Calculated properties

compound & space group & system & theory & V/N [Å^3/atom] & lab value \\
\hline
tetragonal PTO & P4mm, tetragonal & -1% isotropic strain within the (001) plane & PET-OMat-S (machine-learned potential) & 14 & unstrained PbTiO3 (P4mm): volume 12.68 Å³/atom (298 K, diffraction) \\